crystal, symmetry, case, method, remark, result, experiment
potassium hexafluoroarsenate(V) (KAsF6), C2/m, "(010) surface plane, slab thickness = 7.7 Å", HISS, -, electron affinity χ 2.76 eV, -
Hf2TiSnS8, P2/m, -, HSE06+D3(BJ), -, calculated band gap 1.12 eV, -
Pt13Ag3, Amm2, "neutral Ag vacancy (next to 2 Ag and 10 Pt), 32-atom cell", HSE06, -, D(E) averaged from about 0.4 eV below to about 0.4 eV above EF 0.859 states/eV per atom, -
Y6GaTe5, C2/m, "(010) surface plane, slab thickness = 19.2 Å", HSE06, -, D(E) averaged from about 0.2 eV below to about 0.2 eV above EF 0.443 states/eV per atom, -
La3Cu2BiO8, P4mm, "Au dopant on a Cu site (site 1 of 2), 1 out of 4", r2SCAN+rVV10, doubtful, spin polarization ratio near the Fermi energy -8.07 %, -
Ni2AlO4, I4_1/amd, "Co dopant on an Al site, 1 out of 4", r2SCAN, -, D(E) averaged from about 0.4 eV below to about 0.4 eV above EF 0.417 states/eV per atom; spin polarization ratio near the Fermi energy 88.65 %; net spin magnetization integrated over the cell 14 μB; maximum spin magnetic moment on a single atom 2.243 μB, -
CoPtCu4, P-3m1, "(10-10) surface plane, slab thickness = 9.0 Å", HSE06, -, D(E) averaged from about 0.2 eV below to about 0.2 eV above EF 0.265 states/eV per atom; spin polarization ratio near the Fermi energy -3.82 %; maximum spin magnetic moment on a single atom 2.170 μB, -
CsSnSb, P3m1, "Se substituting for Sb, 1 in 9", HSE06, -, calculated gap between the highest occupied and lowest unoccupied levels 0.000 eV, -
monoclinic Cu2GeS3, Cc, -, HSE12s, -, calculated band gap 1.67 eV, band gap 1.59 eV (exciton photoluminescence)
CrFe3Sb4, P-3m1, "(10-10) surface, 3.4 Å film", HSEsol, -, magnetization M 1.57 μB/atom, -
ordered Cd0.25Zn0.75S0.625Se0.375, P3m1, "neutral vacant S site (site 5 of 5), 48 atoms per supercell, pure elements as reference", PET-OMat-S+D3(BJ) (machine-learned potential), -, defect formation enthalpy ΔHf 3.85 eV, -
θ-aluminium oxide, C2/m, "(100) surface plane, slab thickness = 22.9 Å", r2SCAN+rVV10, doubtful: it includes the strain energy of another functional's geometry, surface energy per unit area 1.01 J/m2, Al2O3 (phase not stated): mean surface energy 0.9 J/m²
Ta2WB2, -, "thin (100)-oriented layer, thickness ≈ 12 Å, indices referred to the ordered cell, Nb substituted for the outermost Ta", HSE06, -, calculated band gap 0.00 eV, -
BaPtAl6, P4/mmm, "neutral vacant Pt site, cell size N_atoms = 32", PBEsol, -, D(E) averaged from about 0.4 eV below to about 0.4 eV above EF 0.320 states/eV per atom, -
Cs2SeS2, Cmc2_1, -, r2SCAN, -, unit-cell parameter a 7.792 Å; unit-cell parameter b 11.19 Å; c-axis length 8.207 Å, -
ordered Hf2.5Ti1.5Ru, P1, -, r2SCAN, -, D(E) averaged from about 0.4 eV below to about 0.4 eV above EF 1.029 states/eV per atom; ΔE_mix vs. I4/m Ti4Ru and I4/m Hf4Ru 27.82 meV atom⁻¹, -
wurtzite indium monoarsenide, P6_3mc, -, PET-OMat-S+D3(BJ) (machine-learned potential), -, cell volume per atom 28.6 Å^3/atom, InAs (F-43m): volume 27.79 Å³/atom (diffraction)
tungsten digermanide (WGe2), Pnma, "(001) surface plane, slab thickness = 8.5 Å", r2SCAN, -, surface energy per unit area 2.53 J/m2, -
ZrOsAs, P31m, "P dopant on an As site (next to 6 Os and 3 Zr), 1 out of 9", PBEsol, -, substitutional energy -1.12 eV, -
CaLa2Ag3Au3, P-62m, -, vdW-DF2, doubtful: it includes the strain energy of another functional's geometry, ΔE_mix vs. P6/mmm CaLa2Ag6 and P6/mmm CaLa2Au6 -23.09 meV atom⁻¹, -
ZrTi2VS8, P-1, "neutral Ti interstitial, 36-atom cell", HSE06, -, D(E) averaged from about 0.4 eV below to about 0.4 eV above EF 0.080 states/eV per atom; spin polarization ratio near the Fermi energy 55.77 %; net spin magnetization integrated over the cell 7 μB; maximum spin magnetic moment on a single atom 2.021 μB, -
PtSbSe, Pmn2_1, "(010) surface plane, slab thickness = 15.5 Å", PBEsol, -, D(E) averaged from about 0.2 eV below to about 0.2 eV above EF 0.476 states/eV per atom, -
α-PbO2-type germanium oxide, Pbcn, "vanadium dopant on a Ge site, 1 out of 8", PBEsol, -, substitutional energy -1.74 eV, -
2H-tungsten(IV) telluride, P6_3/mmc, "2D sheet, layer count 2", PBE0@PBE, -, electron affinity χ 3.05 eV, -